{"compound": "MoCo3B2", "space_group": "P6/mmm, hexagonal", "system": "same cell size and shape as NbCo3B2", "method": "PBEsol+SOC", "maximum site-projected spin moment [μ_B]": 0.000}
{"compound": "Cu2FeAlO4", "space_group": "P-3m1, trigonal", "system": "(10-10) biaxial strain, ε = +2%", "method": "HSE", "maximum site-projected spin moment [μ_B]": 1.030}
{"compound": "Mn5S6", "space_group": "P-31c, trigonal", "method": "HSE", "remark": "not the ground state", "maximum site-projected spin moment [μ_B]": 4.068}
{"compound": "FeBr3", "space_group": "R-3, rhombohedral", "method": "DFT-LDA", "remark": "not the ground state; doubtful: the smearing may have much effect on the result", "maximum site-projected spin moment [μ_B]": 3.595, "expt.": "ordered moment 4.9 μB (single crystal, for Fe, 4.8 K, single-crystal neutron diffraction)"}
{"compound": "Cr4InTe8", "space_group": "F-43m, cubic", "system": "↑↑ spin arrangement", "method": "HSE12s", "maximum site-projected spin moment [μ_B]": 3.388}
{"compound": "VTe2", "space_group": "P63mc, hexagonal", "system": "(0001) biaxial strain, ε = +2.25%", "method": "HSE", "maximum site-projected spin moment [μ_B]": 1.810}
{"compound": "WV2O6", "space_group": "P42/mnm, tetragonal", "system": "under uniaxial strain of -1.5% in the [100] direction", "method": "HSE", "maximum site-projected spin moment [μ_B]": 1.625, "expt.": "unstrained WV2O6 (P42/mnm): ordered moment 0.9 μB (for V, neutron powder diffraction)"}
{"compound": "CaReF6", "space_group": "R-3, rhombohedral", "system": "under uniaxial strain of -0.8% in the [0001] direction", "method": "PBEsol+SOC", "maximum site-projected spin moment [μ_B]": 2.360, "maximum magnitude of the site-projected orbital moment [μ_B]": 0.156}